Computed values

crystal & symmetry & system & method & remark & result & lab value \\
\hline
AlBN$_{2}$ & P3m1 & - & GW (G₀W₀@PBE) & - & theoretical band gap 5.60 eV & - \\
HfZr$_{2}$SiO$_{8}$ & Amm2 & - & MACE-MPA-0 (machine-learned potential) & - & volume 11.2 Å³ per atom & - \\
VCrH & Cm & - & PET-MAD-S 1.6 (machine-learned potential) & - & volume 8.9 Å³ per atom & - \\
TiGe & F-43m & - & DFT-PBEsol & - & density 4.185 g/cm³; mean distance to the nearest neighbour 2.495 Å; lattice constant a 5.762 Å; shortest distance from Ti to another atom 2.495 Å & TiGe (orthorhombic, Pmm2): density = 5.86 g/cm³ \\
Al2GeSiO7 & Cm & - & HSE06@PBE & - & theoretical smallest direct gap 5.590 eV & - \\
Li5NCl2 & R-3m & +1.5% uniaxial strain along [1-100], other dimensions held & DFT-r2SCAN & - & mean distance to the nearest neighbour 2.191 Å; shortest distance from Cl to its first shell of neighbours 2.517 Å; longest distance from Cl to its first shell of neighbours 2.590 Å & - \\
ordered MgS$_{0.875}$Se$_{0.125}$ & P3m1 & under uniaxial strain of +1% in the [1$\bar{1}$00] direction & DFT-PBE & - & mean transverse strain -0.334 % & - \\
Pd & - & - & DFT-r2SCAN & - & bulk modulus 186 GPa & bulk modulus = 190 GPa (298 K) \\
Ba$_{2}$GeTe$_{3}$ & P$\bar{3}$m1 & constrained to the Pb$_{2}$GeTe$_{3}$ lattice & HSE06@PBE & - & theoretical smallest direct gap 0.912 eV & - \\
ordered TlCl$_{0.5}$Br$_{0.5}$ & P4/mmm & - & HSE06@PBE & - & theoretical band gap 2.70 eV & - \\
Ge$_{3}$HfO$_{8}$ & Immm & - & GW (G₀W₀@PBE) & - & theoretical smallest direct gap 3.494 eV & - \\
PtMn & P4/mmm & - & DFT-PBEsol & - & volume 13.9 Å³ per atom & volume = 13.79 Å³/atom (diffraction) \\
GdRh3B & Pm-3m & -3.6% uniaxial strain along [001] & DFT-PBEsol & - & net moment 1.40 μB per atom & unstrained GdRh3B (cubic perovskite, Pm-3m): saturation moment per atom = 1.384 μB (powder, in a saturating field, SQUID magnetometry) \\
SnSi$_{4}$CGe$_{4}$ & R3m & - & PET-MAD-S 1.6 (machine-learned potential) & - & lowest optical phonon at the zone centre (negative if imaginary) 40.11 cm⁻¹ & - \\
KH2PO3S & Cm & -0.5% biaxial strain in the (010) plane & DFT (LDA) & - & hole mass (harmonic mean over directions) 6.922 m_e & - \\
tantalum oxide Ta$_{2}$O$_{5}$ & Cmmm & under uniaxial strain of +3% in the [100] direction & PW91 & - & hole mass (harmonic mean over directions) 2.337 m_e & - \\
cubic SrTiO3 & Pm-3m & +2% biaxial strain in the (001) plane, other dimensions held & DFT (LDA) & - & theoretical band gap 1.62 eV & unstrained SrTiO3 (Pm-3m): band gap = 3.1 eV (powder, diffuse reflectance) \\
rock-salt CaSe & Fm$\bar{3}$m & - & DFT-r2SCAN & without LO-TO splitting & top optical phonon 181 cm⁻¹ & highest zone-centre phonon = 168 cm⁻¹ (single crystal, infrared reflection) \\
Ge$_{3}$C & Pmn2$_{1}$ & - & PET-OMAD-S (machine-learned potential) & - & volume 16.8 Å³ per atom & - \\
MoSe2 & - & sheet & DFT-PBE & - & electron affinity 3.85 eV & - \\
strontium titanium tin oxide Sr$_{2}$TiSnO$_{6}$ & Pmm2 & - & PW91 & - & mean electron mass 1.17 electron masses & - \\
titanium niobium nitride TiNbN$_{2}$ & Pmm2 & constrained to the TiWN$_{2}$ lattice & DFT-r2SCAN & - & transverse speed of sound in a polycrystal 5.326 km/s; elastic Debye temperature 821.4 K & - \\
Lu4Ti3O12 & R-3 & - & DFT-PBE & doubtful & energy of formation -3.25 eV per atom & - \\
intermetallic NiAl & R$\bar{3}$m & (0001) plane strained biaxially by +0.8% & PET-OMat-S (machine-learned potential) & - & energy relative to the unstrained cell 1.174 meV/atom; mean in-plane stress, positive in tension 1.845 GPa & - \\
Hf$_{3}$SiO$_{8}$ & Immm & - & GW (G₀W₀@PBE) & - & theoretical smallest direct gap 4.361 eV & - \\
rock-salt InN & - & (001) plane strained biaxially by +1.6% & MACE-MPA-0 (machine-learned potential) & - & lowest optical phonon at the zone centre (negative if imaginary) 131.5 cm⁻¹ & - \\
Ta & Im$\bar{3}$m & - & r2SCAN+rVV10 & - & volume 18.0 Å³ per atom & volume = 18.06 Å³/atom (diffraction) \\
layered hexagonal ScN & - & - & HSE03 & - & theoretical band gap 1.26 eV & ScN (rock salt, Fm-3m): band gap = 1.2 eV (ARPES) \\
ordered Hf$_{0.2}$Ti$_{0.8}$N & Immm & external pressure of 2 GPa & DFT-PBE & - & longest distance from Hf to its first shell of neighbours 2.201 Å; change in volume -0.734 % & - \\
ZrSe2 & - & sheet, +1.2% uniaxial strain along a shortest lattice vector & DFT-PBEsol & - & ionization potential 5.53 eV & - \\
B$_{2}$NP & P$\bar{6}$m2 & external pressure of 4 GPa & DFT (LDA) & - & mean electron mass 0.09 electron masses & - \\
intermetallic TiMo$_{5}$ & P4/mmm & under uniaxial strain of -1% in the [100] direction & DFT-PBE & - & energy relative to the unstrained cell 1.663 meV/atom; uniaxial stress, positive in tension -3.246 GPa & - \\